Calculated properties

the learned potential PET-MAD, at its own relaxed structure and not DFT's gives Zn2Bi2Te5 in P-3m1, No. 164 a volume in a learned potential, at its own relaxed structure of 33.79 Å³ per atom, a formation energy in a learned potential, at its own relaxed structures of -0.375 eV per atom and an energy above rivals in a learned potential, at its own relaxed structures of 51 meV per atom.
the learned potential PET-MAD, at its own relaxed structure and not DFT's predicts that Au5Ta in P-3m1, No. 164 has a volume in a learned potential, at its own relaxed structure of 17.76 Å³ per atom, a formation energy in a learned potential, at its own relaxed structures of 0.016 eV per atom and an energy above rivals in a learned potential, at its own relaxed structures of 73 meV per atom.
Experimentally, FeGa (R-3m) has a volume of 13.33 Å³/atom (diffraction). the learned potential PET-OMATPES, at its own relaxed structure and not DFT's gives FeGa in P-3m1 a volume in a learned potential, at its own relaxed structure of 13.86 Å³ per atom, a formation energy in a learned potential, at its own relaxed structures of -0.048 eV per atom and an energy above rivals in a learned potential, at its own relaxed structures of 72 meV per atom.
the learned potential PET-MAD, at its own relaxed structure and not DFT's predicts that La3Si4 in P-4m2, No. 115 has a volume in a learned potential, at its own relaxed structure of 23.76 Å³ per atom, a formation energy in a learned potential, at its own relaxed structures of -0.768 eV per atom and an energy above rivals in a learned potential, at its own relaxed structures of 18 meV per atom.
the learned potential PET-MAD, at its own relaxed structure and not DFT's predicts that YSi6 in Cmcm, No. 63 has a volume in a learned potential, at its own relaxed structure of 18.02 Å³ per atom, a formation energy in a learned potential, at its own relaxed structures of -0.010 eV per atom and an energy above rivals in a learned potential, at its own relaxed structures of 266 meV per atom.
the learned potential PET-MAD, at its own relaxed structure and not DFT's gives BaSn2O5 in Pbam a volume in a learned potential, at its own relaxed structure of 14.94 Å³ per atom, a formation energy in a learned potential, at its own relaxed structures of -2.193 eV per atom and an energy above rivals in a learned potential, at its own relaxed structures of 49 meV per atom.
Experiment gives ZrO2 (P21/c) a volume of 11.70 Å³/atom (diffraction). Experiment gives ZrO2 (baddeleyite, P21/c) a formation enthalpy of -1100.6 kJ/mol (298 K). the learned potential PET-MAD, at its own relaxed structure and not DFT's gives ZrO2 in P21/m a volume in a learned potential, at its own relaxed structure of 11.84 Å³ per atom, a formation energy in a learned potential, at its own relaxed structures of -3.737 eV per atom and an energy above rivals in a learned potential, at its own relaxed structures of 19 meV per atom.
the learned potential PET-MAD, at its own relaxed structure and not DFT's predicts that Hf2C in P4/nmm, No. 129 has a volume in a learned potential, at its own relaxed structure of 15.98 Å³ per atom, a formation energy in a learned potential, at its own relaxed structures of -0.704 eV per atom and an energy above rivals in a learned potential, at its own relaxed structures of 56 meV per atom.
the learned potential PET-OMATPES, at its own relaxed structure and not DFT's gives Zr5Gd4O16 in P-1, No. 2 a volume in a learned potential, at its own relaxed structure of 12.92 Å³ per atom, a formation energy in a learned potential, at its own relaxed structures of -3.746 eV per atom and an energy above rivals in a learned potential, at its own relaxed structures of 24 meV per atom.
the learned potential PET-MAD, at its own relaxed structure and not DFT's predicts that Rh13La8C6 in P1, No. 1 has a volume in a learned potential, at its own relaxed structure of 17.23 Å³ per atom, a formation energy in a learned potential, at its own relaxed structures of -0.441 eV per atom and an energy above rivals in a learned potential, at its own relaxed structures of 167 meV per atom.
the learned potential PET-MAD, at its own relaxed structure and not DFT's predicts that Zr2GeN4 in Pnma, No. 62 has a volume in a learned potential, at its own relaxed structure of 11.40 Å³ per atom, a formation energy in a learned potential, at its own relaxed structures of -1.169 eV per atom and an energy above rivals in a learned potential, at its own relaxed structures of 99 meV per atom.
the learned potential PET-MAD, at its own relaxed structure and not DFT's gives ScGaO2 in I4/m a volume in a learned potential, at its own relaxed structure of 14.91 Å³ per atom, a formation energy in a learned potential, at its own relaxed structures of -2.569 eV per atom and an energy above rivals in a learned potential, at its own relaxed structures of 290 meV per atom.
the learned potential PET-OMat, at its own relaxed structure and not DFT's gives Al7Hf4Nd2 in R-3m, No. 166 a volume in a learned potential, at its own relaxed structure of 20.26 Å³ per atom, a formation energy in a learned potential, at its own relaxed structures of -0.405 eV per atom and an energy above rivals in a learned potential, at its own relaxed structures of 24 meV per atom.
the learned potential PET-MAD, at its own relaxed structure and not DFT's gives ZrBa3O5 in Fmmm, No. 69 a volume in a learned potential, at its own relaxed structure of 19.84 Å³ per atom, a formation energy in a learned potential, at its own relaxed structures of -3.067 eV per atom and an energy above rivals in a learned potential, at its own relaxed structures of 201 meV per atom.
Experiment gives YSi2 (P6/mmm) a volume of 17.53 Å³/atom (diffraction). the learned potential PET-MAD, at its own relaxed structure and not DFT's predicts that YSi2 (yttrium disilicide) in P6/mmm, No. 191 has a volume in a learned potential, at its own relaxed structure of 19.19 Å³ per atom, a formation energy in a learned potential, at its own relaxed structures of -0.559 eV per atom and an energy above rivals in a learned potential, at its own relaxed structures of 86 meV per atom.
the learned potential PET-MAD, at its own relaxed structure and not DFT's predicts that SnCaS2 in Pm, No. 6 has a volume in a learned potential, at its own relaxed structure of 24.28 Å³ per atom, a formation energy in a learned potential, at its own relaxed structures of -1.415 eV per atom and an energy above rivals in a learned potential, at its own relaxed structures of 55 meV per atom.
the learned potential PET-MAD, at its own relaxed structure and not DFT's predicts that ScC (scandium monocarbide) in P63/mmc, No. 194 has a volume in a learned potential, at its own relaxed structure of 12.56 Å³ per atom, a formation energy in a learned potential, at its own relaxed structures of -0.515 eV per atom and an energy above rivals in a learned potential, at its own relaxed structures of 123 meV per atom.
When CuNb2O6 (Pbcn) is measured, the volume is 11.26 Å³/atom (diffraction). the learned potential PET-MAD, at its own relaxed structure and not DFT's gives CuNb2O6 (copper(II) niobate) in P222, No. 16 a volume in a learned potential, at its own relaxed structure of 11.84 Å³ per atom, a formation energy in a learned potential, at its own relaxed structures of -2.365 eV per atom and an energy above rivals in a learned potential, at its own relaxed structures of 35 meV per atom.
the learned potential PET-MAD, at its own relaxed structure and not DFT's predicts that Zn4In2O7 in P63/mmc has a volume in a learned potential, at its own relaxed structure of 12.62 Å³ per atom, a formation energy in a learned potential, at its own relaxed structures of -1.655 eV per atom and an energy above rivals in a learned potential, at its own relaxed structures of 80 meV per atom.
the learned potential PET-MAD, at its own relaxed structure and not DFT's gives TaTiO3 in P21/m, No. 11 a volume in a learned potential, at its own relaxed structure of 11.38 Å³ per atom, a formation energy in a learned potential, at its own relaxed structures of -2.856 eV per atom and an energy above rivals in a learned potential, at its own relaxed structures of 63 meV per atom.
the learned potential PET-MAD, at its own relaxed structure and not DFT's gives Ta2Zn5O5 in P1, No. 1 a volume in a learned potential, at its own relaxed structure of 14.15 Å³ per atom, a formation energy in a learned potential, at its own relaxed structures of -1.689 eV per atom and an energy above rivals in a learned potential, at its own relaxed structures of 115 meV per atom.
the learned potential PET-MAD, at its own relaxed structure and not DFT's gives Lu4C3 in I-43d, No. 220 a volume in a learned potential, at its own relaxed structure of 15.10 Å³ per atom, a formation energy in a learned potential, at its own relaxed structures of -0.517 eV per atom and an energy above rivals in a learned potential, at its own relaxed structures of -27 meV per atom.
the learned potential PET-MAD, at its own relaxed structure and not DFT's gives Ga4In6Hf11 in I4/mmm, No. 139 a volume in a learned potential, at its own relaxed structure of 20.33 Å³ per atom, a formation energy in a learned potential, at its own relaxed structures of -0.406 eV per atom and an energy above rivals in a learned potential, at its own relaxed structures of -17 meV per atom.
the learned potential PET-MAD, at its own relaxed structure and not DFT's predicts that Ca4SiO2 in P6322, No. 182 has a volume in a learned potential, at its own relaxed structure of 25.24 Å³ per atom, a formation energy in a learned potential, at its own relaxed structures of -1.803 eV per atom and an energy above rivals in a learned potential, at its own relaxed structures of 287 meV per atom.
the learned potential PET-MAD, at its own relaxed structure and not DFT's gives Ir2B in Pmmn a volume in a learned potential, at its own relaxed structure of 12.01 Å³ per atom, a formation energy in a learned potential, at its own relaxed structures of -0.089 eV per atom and an energy above rivals in a learned potential, at its own relaxed structures of 148 meV per atom.
the learned potential PET-MAD, at its own relaxed structure and not DFT's gives MoZrO3 in P-1, No. 2 a volume in a learned potential, at its own relaxed structure of 12.46 Å³ per atom, a formation energy in a learned potential, at its own relaxed structures of -2.793 eV per atom and an energy above rivals in a learned potential, at its own relaxed structures of 94 meV per atom.
the learned potential PET-OMATPES, at its own relaxed structure and not DFT's predicts that NbRuCrSe6 in Pca21, No. 29 has a volume in a learned potential, at its own relaxed structure of 19.63 Å³ per atom, a formation energy in a learned potential, at its own relaxed structures of -0.584 eV per atom and an energy above rivals in a learned potential, at its own relaxed structures of 183 meV per atom.
the learned potential PET-MAD, at its own relaxed structure and not DFT's predicts that Ti3Ru10B6 in P-62m has a volume in a learned potential, at its own relaxed structure of 11.70 Å³ per atom, a formation energy in a learned potential, at its own relaxed structures of -0.416 eV per atom and an energy above rivals in a learned potential, at its own relaxed structures of 138 meV per atom.
the learned potential PET-MAD, at its own relaxed structure and not DFT's predicts that W3In2N6 in P63/mcm, No. 193 has a volume in a learned potential, at its own relaxed structure of 11.41 Å³ per atom, a formation energy in a learned potential, at its own relaxed structures of -0.321 eV per atom and an energy above rivals in a learned potential, at its own relaxed structures of 39 meV per atom.
Experimentally, Zr3N4 (I-43d) has a volume of 10.94 Å³/atom (diffraction). the learned potential PET-MAD, at its own relaxed structure and not DFT's predicts that Zr3N4 (trizirconium tetranitride) in Pnma, No. 62 has a volume in a learned potential, at its own relaxed structure of 11.85 Å³ per atom, a formation energy in a learned potential, at its own relaxed structures of -1.760 eV per atom and an energy above rivals in a learned potential, at its own relaxed structures of 64 meV per atom.
the learned potential PET-MAD, at its own relaxed structure and not DFT's predicts that AuAgMgGe in P63mc, No. 186 has a volume in a learned potential, at its own relaxed structure of 18.51 Å³ per atom, a formation energy in a learned potential, at its own relaxed structures of -0.141 eV per atom and an energy above rivals in a learned potential, at its own relaxed structures of 159 meV per atom.
the learned potential PET-MAD, at its own relaxed structure and not DFT's gives Nb2Ge in P42/mnm, No. 136 a volume in a learned potential, at its own relaxed structure of 16.87 Å³ per atom, a formation energy in a learned potential, at its own relaxed structures of -0.326 eV per atom and an energy above rivals in a learned potential, at its own relaxed structures of 180 meV per atom.